DFT results

Formula, Space group, Case, Functional, Remark, E_f [eV per atom], experiment
tetragonal V₂SbO₅, "I4₁/amd, No. 141", -, PBE+U, -, -2.01, -
rhombohedral GaLu₃O₆, "R3, No. 146", -, LDA, doubtful: it includes the strain energy of another functional's geometry, -3.38, -
monoclinic ZrTiSn₂Te₈, "P2/m, No. 10", -, LDA, -, -0.43, -
Ba3VMn2O9, R-3m, -, PBE+U, -, -2.62, -
YRu3Si2, P6/mmm, -, vdW-DF-cx, -, -0.62, -
trigonal Gd₂Rh₁₂Sb₇, "P3̄, No. 147", -, PBE+U, -, -0.55, -
triclinic Cd₂SnGeAs₄, "P1, No. 1", -, LDA, -, -0.02, -
tetragonal GdNi₄Si₂, "P4₂/mnm, No. 136", -, PBE+U, -, -0.63, -
rhombohedral LiRu₂CuO₆, "R32, No. 155", -, AM05, -, -1.07, -
rhombohedral Hf₃Sn₃N₈, "R3̄m, No. 166", -, MACE-MPA-0 (machine-learned potential), -, -0.73, -
monoclinic Ti₂SiGe, "C2/m, No. 12", -, RPBE, -, -0.46, -
monoclinic CuGaSSe, "Cc, No. 9", -, PBE, -, -0.53, -
AgSnF6, P-1, -, SevenNet-l3i5 (machine-learned potential), -, -2.00, -
tetragonal Li₂PbNAs, "P4/mmm, No. 123", -, PET-OMAD-S (machine-learned potential), -, -0.06, -
C15 MgZn₂, "Fd3̄m, No. 227", initial space group Fd-3m, MACE-MPA-0 (machine-learned potential), -, -0.12, "MgZn2 (P63/mmc): formation enthalpy = -41.4 kJ/mol (298 K, acid solution calorimetry)"
Sr2TiMnSe6, Fm-3m, -, revPBE, doubtful: it includes the strain energy of another functional's geometry, -0.94, -